crystal & symmetry & case & theory & remark & result & measured \\
\hline
HfZr$_4$ & I4/m & - & DFT (r2SCAN) & - & calculated VBM–CBM gap 0.00 eV & - \\
Li2NaInCl6 & R3 & -2.4% biaxial strain in the (10-10) plane, other dimensions held & DFT (r2SCAN) & without LO-TO splitting & maximum zone-center phonon frequency (no LO-TO splitting) 303 cm^-1 & - \\
NiPd$_5$In$_2$Sn$_4$ & Immm & - & PET-OMat-S (machine-learned potential) & - & V/N 20.4 Å³/atom & - \\
K2CaCdBiSb & I212121 & - & DFT-PBEsol & without LO-TO splitting & maximum zone-center phonon frequency (no LO-TO splitting) 203 cm^-1 & - \\
stannite-type Cu$_2$HgSiTe$_4$ & - & - & PBE0+SOC & - & calculated VBM–CBM gap 1.27 eV & - \\
CdZn$_3$O$_4$ & P-4m2 & uniaxial strain ∥ [001]: -1% & WC & - & calculated min. direct gap 0.212 eV & CdZn3O4 (alloy, P63mc): band gap 2.46 eV (film, near-band-edge luminescence) \\
Li2Mg2InGaO6 & C2 & - & DFT-PBEsol & - & bulk modulus 139 GPa & - \\
bcc Mo & - & +0.8% (110) biaxial strain & DFT (LDA) & - & V/N 15.2 Å³/atom & unstrained Mo (Im-3m): volume 15.57 Å³/atom (diffraction) \\